Measurements on PbO2 (P42/mnm) find a volume of 13.88 Å³/atom (diffraction). Within r²SCAN+rVV10, lead dioxide (PbO₂) [Pnma, #62] is found to have a V/N of 13.1 Å³/atom. Within DFT-r2SCAN, the Co₂Y₃Ge₇(151) surface [Cmmm, #65] (spin polarization neglected) is found to have a specific surface energy of 1.00 J/m2. Within DFT-r2SCAN, NbPuO₄ [C2/c, #15] is found to have a modulus of elasticity in shear of 57 GPa and a Young's modulus E of 149 GPa. GaNbNi₂ [P6₃/mmc, #194] was studied in DFT-r2SCAN, where its density equals 8.70 g/cc, its signed distance to the hull of all other phases (positive above) equals -17 meV per atom, its cohesive energy equals 5.04 eV/atom and its electronic density of states at the Fermi level N(EF) equals 0.59 per eV per atom.